DFT results

Within PET-OMAD-S (machine-learned potential), IrPt2PdSi4 (Pm) is found to have a bulk elastic modulus of 190 GPa.
Y2CoNi (P4/mmm) was studied in SevenNet-l3i5 (machine-learned potential), where its second-order elastic constant C44 equals 11.55 GPa, its VRH Poisson's ratio equals 0.393, its polycrystalline longitudinal sound velocity equals 4.199 km s⁻¹, its transverse acoustic velocity v_T in polycrystalline form equals 1.765 km s⁻¹ and its Debye temperature from elastic constants equals 221.8 K.
Within r2SCAN, Co3Pd5 (P4/mmm) (+1.5% biaxial strain in the (001) plane) is found to have a density of states within about 0.2 eV of the Fermi energy of 0.820 states/eV per atom, a spin polarisation of the electronic states near the Fermi level of -68.35 %, a max. atomic spin moment m_s of 2.245 μ_B, a m_L (most magnetic element) of 0.105 μ_B, an energy difference ΔE with respect to the unstrained lattice of 4.350 meV per atom and a mean in-plane stress (negative in compression) of 2.979 GPa.
Within PBEsol, hexagonal niobium diboride is found to have a second-order elastic constant C13 of 193.9 GPa, a second-order elastic constant C33 of 469.8 GPa, a second-order elastic constant C44 of 235.3 GPa, a VRH Poisson's ratio of 0.210, a polycrystalline longitudinal sound velocity of 9.223 km s⁻¹ and a transverse acoustic velocity v_T in polycrystalline form of 5.585 km s⁻¹.
Within HSE06, AgCu2GaTe4 (I-42m) is found to have a density of states within about 0.2 eV of the Fermi energy of 0.525 states/eV per atom.
Sr2ZnO2Cl2 (C2/m) was studied in HSE06, where its calculated lowest direct bandgap equals 5.658 eV.
tristrontium tungstate (C2/m) was studied in evGW@r2SCAN, where its calculated lowest direct bandgap equals 5.689 eV and its median energy of optical transitions equals 10.89 eV.
Hf4CoNi3Ge4 (I-42m) was studied in PET-OMat-S (machine-learned potential), where its V/N equals 15.6 Å³/atom.
Within r2SCAN, KLaTi2O6 (C2/m) is found to have a calculated lowest direct bandgap of 3.975 eV.
When HfN (Fm-3m) is measured, the volume is 11.53 Å³/atom (diffraction). Within PBEsol, zinc-blende hafnium mononitride is found to have a V/N of 14.4 Å³/atom.
PbSn2HgSe4 (Imma) (Imma order with 62% unlike pairs) was studied in TM (remark: doubtful: it includes the strain energy of another functional's geometry), where its relative energy vs. P2/m ordering equals 1.175 meV per atom.
Within r2SCAN, PuRu3C (Pm-3m) is found to have a density of states within about 0.2 eV of the Fermi energy of 0.512 states/eV per atom, a spin polarisation of the electronic states near the Fermi level of 26.01 % and a max. atomic spin moment m_s of 4.417 μ_B.
Within PET-OMat-S (machine-learned potential), VTi2SiC4 (P3m1) is found to have a second-order elastic constant C44 of 59.68 GPa, a VRH Poisson's ratio of 0.336, a polycrystalline longitudinal sound velocity of 8.258 km s⁻¹, a transverse acoustic velocity v_T in polycrystalline form of 4.100 km s⁻¹ and a Debye temperature from elastic constants of 596.4 K.
SrMg2NiF8 (P2/m) was studied in r2SCAN, where its magnetic moment per atom equals 0.17 μB per atom.
Within EAM (force field), TaNi2Mo8 (C2/m) is found to have a bulk elastic modulus of 202 GPa.
Sc2Ni9Ga (P4/mmm) (-1.2% biaxial strain in the (001) plane) was studied in HSEsol (remark: doubtful: the cells may be in different spin or electronic states, so their differences needn't come from the stated change), where its density of states within about 0.4 eV of the Fermi energy equals 0.304 states/eV per atom, its spin polarisation of the electronic states near the Fermi level equals -52.01 %, its max. atomic spin moment m_s equals 0.539 μ_B, its energy difference ΔE with respect to the unstrained lattice equals 11.12 meV per atom and its mean in-plane stress (negative in compression) equals -2.949 GPa.